LDA gives Na6BiAs (P4/mmm) a heat of formation of -0.43 eV atom⁻¹.
r2SCAN+rVV10 gives Pb2Ni2Te5 (P-3m1) (remark: doubtful: it includes the strain energy of another functional's geometry) a heat of formation of -0.19 eV atom⁻¹.
r²SCAN predicts that SnSi3C2Ge2 (Pmm2) has a heat of formation of 0.37 eV atom⁻¹.
r²SCAN predicts that TiCu (R-3m) (remark: doubtful: it includes the strain energy of another functional's geometry) has a heat of formation of 0.16 eV atom⁻¹. Experiment gives TiCu (P4/nmm) a formation enthalpy of -22.25 kJ/mol, or -0.1153 eV/atom (calorimetry).
r²SCAN gives CdHgPb3Se5 (Imm2) (remark: doubtful: it includes the strain energy of another functional's geometry) a heat of formation of -0.43 eV atom⁻¹.
revPBE predicts that AlVC2 (R3m) has a heat of formation of 0.09 eV atom⁻¹.
GGA-PBEsol gives In2GaAs3 (P3m1) (P3m1 order with 17% unlike pairs) (remark: doubtful: it includes the strain energy of another functional's geometry) a heat of formation of -0.19 eV atom⁻¹.
GGA-PBE gives SbNiO3 (R3) a heat of formation of -0.98 eV atom⁻¹.
PW91 gives Sr2Pt5Cd5 (P-6m2) a heat of formation of -0.53 eV atom⁻¹.
MACE-MPA-0 (machine-learned potential) predicts that HgBi3 (Pm-3m) has a heat of formation of 0.10 eV atom⁻¹.
GGA-PBE gives KFe2P2 (I4/mmm) (remark: doubtful: it includes the strain energy of another functional's geometry) a heat of formation of -0.48 eV atom⁻¹.
GGA-PBE gives Hf3Ti2NbN6 (Amm2) a heat of formation of -1.58 eV atom⁻¹.
r²SCAN gives WS3 (P6/mmm) (remark: doubtful: it includes the strain energy of another functional's geometry) a heat of formation of -0.06 eV atom⁻¹.
r2SCAN+rVV10 predicts that TiPt2IrSi4 (Pm) (remark: doubtful: it includes the strain energy of another functional's geometry) has a heat of formation of -0.65 eV atom⁻¹.
GGA-PBEsol gives rutile-type ZrO2 a heat of formation of -3.48 eV atom⁻¹. As measured, ZrO2 (phase not stated) has a formation enthalpy of -1090 kJ/mol (298 K).
GGA-PBEsol gives CaTi2S4 (Imma) a heat of formation of -1.45 eV atom⁻¹.